Computed values

Task: estimate the r2SCAN result for the (100) surface plane of orthorhombic WTiO$_4$ (space group Imm2, no. 44) (thickness t = 4.0 Å) (remark: doubtful: it includes the strain energy of another functional's geometry).
Answer: surface energy 0.5 J/m²

Q: What does PBEsol give for the (100) surface plane of Rh2O3(II)-type In$_2$O$_3$ (thickness t = 8.0 Å)?
A: The ionization energy is 5.8 eV.
Experiment gives In2O3 (Ia-3) an ionisation energy of 8.15 eV.

Q: What does r2SCAN give for trigonal Na$_6$SO$_5$ (space group P3, no. 143)?
A: The energy of mixing from NaO and NaS in the P-62m structure is 11.54 meV/atom.

Q: What does PET-OMAD-S+D3(BJ) (machine-learned potential) give for Hf2ZrSSe5 (space group Cm)?
A: The shear modulus (Hill average) is 32.52 GPa, the Young's modulus (Hill average) is 78.21 GPa, the highest zone-centre vibration of the computed cell is 296.0 cm⁻¹, the energy of mixing from Hf3SSe5 and Zr3SSe5 in the Cm structure is -1.066 meV/atom and the Poisson's ratio (Hill average) is 0.203.

Task: estimate the PBE result for rutile VO$_2$ (space group P4$_2$/mnm, no. 136).
Answer: density of states within about 0.2 eV of the Fermi level 0.504 states/eV per atom, spin polarisation near the Fermi level 99.25 % and largest spin moment on one atom 1.040 μB

Q: What does HSE06@PBE give for a freestanding sheet of 3R-MoS$_2$ (N = 2 layers)?
A: The calculated smallest direct gap is 2.352 eV.

Task: estimate the PBEsol result for trigonal ordered Cd$_{0.5}$Hg$_{0.5}$Te (space group P3m1, no. 156).
Answer: lattice constant a 4.593 Å, lattice constant c 7.525 Å, density 6.864 g/cm³, mean distance to the nearest neighbour 2.814 Å and shortest distance between two atoms 2.811 Å

Task: estimate the PET-OMat-S (machine-learned potential) result for hexagonal RhCo (space group P$\bar{6}$m2, no. 187).
Answer: volume 13 Å³ per atom

Task: estimate the SevenNet-l3i5 (machine-learned potential) result for β-CsCrCl$_3$ (remark: not the ground state).
Answer: volume 30 Å³ per atom
In the lab, CsCrCl3 (P63mc) shows a volume of 28.38 Å³/atom (diffraction).

Task: estimate the SevenNet-l3i5 (machine-learned potential) result for cubic Se (space group Pm$\bar{3}$m, no. 221).
Answer: shear modulus (Hill average) 10.00 GPa, Young's modulus (Hill average) 28.74 GPa, elastic constant C11 99.01 GPa, elastic constant C12 66.04 GPa and elastic constant C44 7.07 GPa
In experiments on Se (amorphous), the Young's modulus is 10.3 GPa (293 K). In experiments on Se (trigonal gray, P3121), the shear modulus is 6.6 GPa (polycrystal).

Q: What does SevenNet-l3i5 (machine-learned potential) give for Sc4O3Se2S (space group C2)?
A: The volume is 17 Å³ per atom.

Q: What does PET-OMat-S (machine-learned potential) give for the (100) surface plane of tetragonal CoNi$_2$Si$_6$ (space group I4/mmm, no. 139) (thickness t = 7.6 Å)?
A: The surface energy is 1.4 J/m².

Task: estimate the PBE result for the (100) surface of RhIrO4 (space group Cmmm) (12.8 Å film).
Answer: density of states within about 0.2 eV of the Fermi level 0.712 states/eV per atom

Q: What does PBE give for a neutral iridium-on-tungsten antisite defect in orthorhombic WIrO$_4$ (space group Cmmm, no. 65) (pure-element reservoirs, 24-atom supercell) (remark: doubtful: it includes the strain energy of another functional's geometry)?
A: The formation energy is 3.3 eV.

Q: What does rev-vdW-DF2 give for monoclinic HfZr$_2$Ti$_3$N$_6$ (space group Cm, no. 8) (remark: doubtful: it includes the strain energy of another functional's geometry)?
A: The formation energy is -1.9 eV per atom.

Task: estimate the PBEsol result for the (111) surface of Rb2OsBr6 (space group Fm-3m) (11.9 Å film).
Answer: surface energy 0.1 J/m²

Q: What does PBEsol give for the (001) surface plane of tetragonal LiAlO$_2$ (space group P4$_1$2$_1$2, no. 92) (thickness t = 6.3 Å)?
A: The ionization energy is 6.4 eV.

Task: estimate the PET-OMat-S (machine-learned potential) result for B2 CoGa.
Answer: formation energy -0.3 eV per atom
Measurements on CoGa (Pm-3m) find a formation enthalpy of -71 kJ/mol (B2).

Q: What does PW91+SOC give for tetragonal Mo$_2$CuAl$_5$ (space group P4/mmm, no. 123)?
A: The density of states within about 0.4 eV of the Fermi level is 0.182 states/eV per atom.

Q: What does PBE give for YbBiSb (space group Amm2)?
A: The lattice constant a is 4.552 Å, the lattice constant b is 4.562 Å, the lattice constant c is 16.67 Å, the density is 9.669 g/cm³, the mean distance to the nearest neighbour is 3.220 Å and the shortest distance between two atoms is 3.162 Å.

Q: What does r2SCAN+D3(BJ) give for ilmenite-type NaNbO$_3$ (space group R$\bar{3}$, no. 148)?
A: The shear modulus (Hill average) is 45.40 GPa, the Young's modulus (Hill average) is 116.9 GPa, the elastic constant C11 is 221.0 GPa, the elastic constant C12 is 108.8 GPa, the elastic constant C13 is 36.53 GPa and the elastic constant C33 is 106.8 GPa.

Q: What does MACE-MPA-0 (machine-learned potential) give for monoclinic MgSiO$_3$ (space group C2/m, no. 12)?
A: The volume is 9 Å³ per atom.
Experimentally, MgSiO3 (Pbca) has a volume of 10.39 Å³/atom (diffraction).

Task: estimate the Stillinger-Weber (force field) result for rhombohedral Cd$_5$S$_3$SeTe (space group R3m, no. 160).
Answer: volume 27 Å³ per atom

Q: What does PBEsol give for a freestanding sheet of ordered InBr$_{0.75}$Cl$_{0.25}$?
A: The mean distance to the nearest neighbour is 2.917 Å, the height between the outermost atoms is 3.554 Å, the lattice constant a is 6.273 Å, the mean distance from Cl to its 5 nearest neighbours is 3.115 Å and the mean distance from Br to its 5 nearest neighbours is 3.138 Å.